Calculations on Al$_2$Ru (Fm-3m, no. 225) with PET-OMat-S (machine-learned potential) yield a longitudinal sound speed in the polycrystalline material of 5.836 km/s, a polycrystalline shear wave velocity of 2.608 km/s and an elastic Debye temperature θ$_D$ of 342.2 K. Experiment gives Al2Ru (orthorhombic TiSi2 type, Fddd) a Debye temperature of 520 K (ceramic, from elastic constants, ultrasonic pulse echo).
Calculations on GaAl2N3 (P3m1) (-3% biaxial strain in the (0001) plane, other dimensions held) with GLLB-SC yield a direction-averaged hole mass m$_h$ (harmonic mean) of 0.707 m_0.
With PBEsol, we obtain for YInN$_2$ (Cm, no. 8) a ρ of 7.164 g/cm^3, an avg. NN distance r$_{NN}$ of 2.336 Å, a unit-cell parameter a of 17.23 Å, a unit cell dimension b of 3.396 Å, a length of lattice vector c of 5.846 Å and an interaxial angle β in the conventional cell of 109.6 °.
With PET-OMat-S (machine-learned potential), we obtain for MgCr$_2$Se$_4$ (Fd-3m, no. 227) a cell volume per atom of 22.2 Å^3/atom.
Calculations on LaRh$_2$InSn (I4mm, no. 107) with LAK yield a mean density of states in a window of roughly ±0.2 eV centred on E$_F$ of 0.486 states/eV per atom.
Calculations on Na$_2$ZrMoO$_6$ (R3, no. 146) with PBEsol yield a cell volume per atom of 12.1 Å^3/atom.
Calculations on cubic GaN with PW91 (remark: without LO-TO splitting) yield a top zone-centre optical mode of 516 cm^-1. Experimentally, it has a highest zone-centre phonon of 552 cm⁻¹.
With PBE, we obtain for MnPdAs (P-62m, no. 189) a net spin moment of 1.29 μB per atom.